First-principles data

We ran DFT (PBE) on neutral palladium on the zinc site (PdZn) in orthorhombic Pd2Zn (No. 62) (24-atom supercell) (remark: doubtful) and found that its near-Fermi-level density of states (DOS, window half-width ≈ 0.4 eV) is 0.502 states/eV per atom. When a sheet of WNbTe4 is calculated with r²SCAN+D3(BJ), the near-Fermi-level density of states (DOS, window half-width ≈ 0.4 eV) is 0.531 states/eV per atom. We ran PW91 on V substituting for W in tetragonal WSi2 (I4/mmm) (11.1% V) and found that its near-Fermi-level density of states (DOS, window half-width ≈ 0.4 eV) is 0.185 states/eV per atom. When antimony on the vanadium site (Sb(V)) in rutile VO2 (1/8 substitution) is calculated with DFT (PBE), the near-Fermi-level density of states (DOS, window half-width ≈ 0.4 eV) is 0.436 states/eV per atom, the spin polarization around the Fermi energy is 88.39 %, the total spin magnetic moment of the cell is 7.954 μ_B and the largest local magnetic moment (spin contribution) is 1.261 μ_B. When oxygen on the nitrogen site (ON) in WC-type NbN (1/18 substitution) is calculated with DFT (PBEsol), the near-Fermi-level density of states (DOS, window half-width ≈ 0.4 eV) is 0.099 states/eV per atom. We ran DFT (PBE) on C15 LaNi2 (No. 227) and found that its near-Fermi-level density of states (DOS, window half-width ≈ 0.4 eV) is 0.704 states/eV per atom. When orthorhombic HfTi3Si8 (No. 21) is calculated with DFT (PBEsol), the near-Fermi-level density of states (DOS, window half-width ≈ 0.4 eV) is 0.360 states/eV per atom. We ran revPBE on Pt5Pd2NiSi8 (Pm) and found that its near-Fermi-level density of states (DOS, window half-width ≈ 0.4 eV) is 0.282 states/eV per atom. We ran DFT (PBE) on niobium on the titanium site (NbTi) in orthorhombic TiTaMo4 (No. 38) (1/6 substitution) and found that its near-Fermi-level density of states (DOS, window half-width ≈ 0.4 eV) is 0.684 states/eV per atom. When palladium on the rhodium site (PdRh) in tetragonal RhCd2 (No. 123) (25% Pd doping, -0.8% biaxial strain in the (001) plane) is calculated with DFT (PBE), the near-Fermi-level density of states (DOS, window half-width ≈ 0.4 eV) is 0.316 states/eV per atom. When boron on the nitrogen site (BN) in trigonal Ti3CN2 (No. 164) (x_B = 12.5%) is calculated with DFT (r2SCAN), the near-Fermi-level density of states (DOS, window half-width ≈ 0.4 eV) is 0.300 states/eV per atom. When L12 Pd3Fe (Pm-3m) is calculated with DFT (PBE), the near-Fermi-level density of states (DOS, window half-width ≈ 0.4 eV) is 1.029 states/eV per atom, the spin polarization around the Fermi energy is -46.17 % and the largest local magnetic moment (spin contribution) is 3.264 μ_B. Measurements on it find an ordered moment of 3 μB (for Fe, atomically ordered, neutron diffraction). When silver on the copper site (AgCu) in tetragonal NiCuAl2 (No. 123) (x_Ag = 12.5%) is calculated with DFT (PBEsol), the near-Fermi-level density of states (DOS, window half-width ≈ 0.4 eV) is 0.238 states/eV per atom. When nitrogen on the carbon site (NC) (site 1 of 3) in rhombohedral HfTa4C5 (No. 166) (x_N = 20%) is calculated with r²SCAN+rVV10, the near-Fermi-level density of states (DOS, window half-width ≈ 0.4 eV) is 0.267 states/eV per atom. When the neutral hydrogen interstitial (H(i)) in monoclinic Sn3Ge8C (No. 6) (24-atom supercell) is calculated with DFT (r2SCAN), the near-Fermi-level density of states (DOS, window half-width ≈ 0.4 eV) is 0.151 states/eV per atom. When tetragonal VNbMo2O10 (No. 99) is calculated with MS2 (remark: doubtful), the near-Fermi-level density of states (DOS, window half-width ≈ 0.4 eV) is 0.190 states/eV per atom and the spin polarization around the Fermi energy is -31.47 %. We ran DFT (PBEsol) on germanium on the aluminum site (GeAl) (next to 6 Al, 2 Cu, 2 Mo and 2 W) in tetragonal WMoCuAl5 (No. 123) (x_Ge = 5%) and found that its near-Fermi-level density of states (DOS, window half-width ≈ 0.4 eV) is 0.210 states/eV per atom. We ran DFT (r2SCAN) on body-centered cubic W and found that its near-Fermi-level density of states (DOS, window half-width ≈ 0.4 eV) is 0.418 states/eV per atom, its Drude ħω_p (rms average over x, y and z) is 7.667 eV and its direction-averaged ρλ is 8.633 10⁻¹⁶ Ω m². Measurements on it find a plasma energy of 6.4 eV. Measurements on W (Im-3m) find a product of resistivity and mean free path of 10.1 10⁻¹⁶ Ω m² (film, by Fuchs' model, Fuchs-Sondheimer fit of resistivity against thickness). We ran DFT (PBEsol) on Ba2CoNiO5 (P4/mmm) and found that its near-Fermi-level density of states (DOS, window half-width ≈ 0.4 eV) is 0.726 states/eV per atom, its spin polarization around the Fermi energy is -77.41 % and its largest local magnetic moment (spin contribution) is 2.436 μ_B. When nitrogen on the carbon site (NC) in Zr2InC MAX phase (1/8 substitution) is calculated with LAK, the near-Fermi-level density of states (DOS, window half-width ≈ 0.4 eV) is 0.272 states/eV per atom. We ran rSCAN on a neutral Au vacancy in Au2Bi (Fd-3m) (24-atom cell) (remark: doubtful) and found that its near-Fermi-level density of states (DOS, window half-width ≈ 0.4 eV) is 0.277 states/eV per atom. We ran DFT (PBE) on monoclinic SnSi3 (No. 8) and found that its near-Fermi-level density of states (DOS, window half-width ≈ 0.4 eV) is 0.067 states/eV per atom. We ran PBE+D3(BJ) on oxygen on the nitrogen site (ON) in rhombohedral In2NAs (No. 160) (-2% biaxial strain in the (0001) plane (indexed on the ordered cell), 1 in 7) and found that its near-Fermi-level density of states (DOS, window half-width ≈ 0.4 eV) is 0.248 states/eV per atom. We ran DFT (PBE) on CsCl-type CoFe (remark: doubtful) and found that its near-Fermi-level density of states (DOS, window half-width ≈ 0.4 eV) is 0.636 states/eV per atom and its spin polarization around the Fermi energy is -52.96 %.